When SrTiNi2Bi2 (R3m) (-0.8% biaxial strain in the (0001) plane) is calculated with LDA, the density of states within about 0.2 eV of the Fermi level is 0.307 states/eV per atom. When WMoSe2Te2 (P3m1) is calculated with HSE06, the theoretical smallest direct gap is 1.632 eV. We ran PBEsol on MnVP2 (P-3m1) and found that its density of states within about 0.2 eV of the Fermi level is 0.731 states/eV per atom, its mean Fermi velocity is 2.540 10⁵ m/s, its spin polarisation near the Fermi level is 10.31 % and its largest spin moment on one atom is 1.421 μB. When unstrained MgAl2S4 (Pnma) is measured, the volume is 19.10 Å³/atom (diffraction). We ran PET-OMat-S+D3(BJ) (machine-learned potential) on olivine-type magnesium thioaluminate (+0.75% biaxial strain in the (010) plane) and found that its volume is 18.9 Å³/atom. Experiment gives NiPS3 (C2/m) a = 5.81 Å (on the paper's own axes). We ran PBE+D3(BJ) on nickel thiophosphate (C2/m) (remark: not the ground state) and found that its lattice constant a is 5.763 Å, its lattice constant b is 9.972 Å, its lattice constant c is 6.454 Å, its density is 3.489 g/cm³, its mean distance to the nearest neighbour is 2.120 Å and its β of the conventional cell is 107.4 °. When CdHg4S5 (R3m) is calculated with Stillinger-Weber (force field), the lowest optical phonon at the zone centre (negative if imaginary) is 33.75 cm⁻¹. When HgMgS2 (P3m1) is calculated with HSE06, the theoretical band gap is 1.68 eV. We ran Stillinger-Weber (force field) on Cd3SSe2 (Cm) (-0.5% uniaxial strain along [001]) and found that its energy relative to the unstrained cell is 0.206 meV/atom and its uniaxial stress, positive in tension is -0.515 GPa. When BaAl2SnO6 (P4/mmm) is calculated with PBEsol, the volume is 10.7 Å³/atom. We ran PET-OMat-S (machine-learned potential) on TiWCu4 (F-43m) (remark: without LO-TO splitting) and found that its highest zone-center phonon is 361 cm-1. When Mn6ZnGeC2 (P4/mmm) is calculated with PET-OMat-S (machine-learned potential) (remark: without LO-TO splitting), the highest zone-center phonon is 705 cm-1. We ran LDA on Sc3AlN4 (Pmmm) (+1.5% biaxial strain in the (100) plane) and found that its volume is 10.5 Å³/atom. We ran PBE0@PBE on a nanosheet of Hf2Se3S (+1.6% uniaxial strain along a shortest lattice vector, other dimensions held) and found that its electron affinity is 4.37 eV. We ran PBEsol on RuNbO4 (Cmmm) (remark: doubtful) and found that its mean distance to the nearest neighbour is 1.997 Å and its mean distance from the Ru site to its 6 nearest neighbours is 1.997 Å. We ran PET-MAD-S 1.6 (machine-learned potential) on Ge3SSe2 (Immm) and found that its lowest optical phonon at the zone centre (negative if imaginary) is -141.9 cm⁻¹. When TaAs2 (P6222) is calculated with LDA (VWN), the density of states within about 0.2 eV of the Fermi level is 0.537 states/eV per atom. We ran AM05 on Mg2Ge2N3Cl3 (R3) and found that its theoretical smallest direct gap is 1.917 eV. When BVO (P4/nbm) (+2% biaxial strain in the (001) plane) is calculated with PBEsol, the strain normal to the (001) plane is -1.947 %. When ErReAg4 (F-43m) is calculated with PBEsol, the volume is 18.0 Å³/atom. We ran LDA on Au2Bi2PNCl2 (R3m) (at 1.5 GPa) and found that its density of states within about 0.2 eV of the Fermi level is 0.322 states/eV per atom. When Co2PtNi (Pmmm) is calculated with PET-OMat-S (machine-learned potential), the lowest optical phonon at the zone centre (negative if imaginary) is 113.0 cm⁻¹. When SrLiSn (P63/mmc) (+0.5% biaxial strain in the (0001) plane) is calculated with TPSS, the energy relative to the unstrained cell is 0.345 meV/atom and the mean in-plane stress, positive in tension is 0.394 GPa. When Mg3As2 (cubic, Ia-3) is measured, the band gap is 2.6 eV. We ran LAK on magnesium arsenide (Pn-3m) and found that its theoretical smallest direct gap is 1.722 eV. When Ca3In2As4 (Pnnm) (+3% biaxial strain in the (010) plane) is calculated with PBEsol (remark: doubtful: the gap is so narrow that the bands may be crossed or inverted), the theoretical smallest direct gap is 0.051 eV.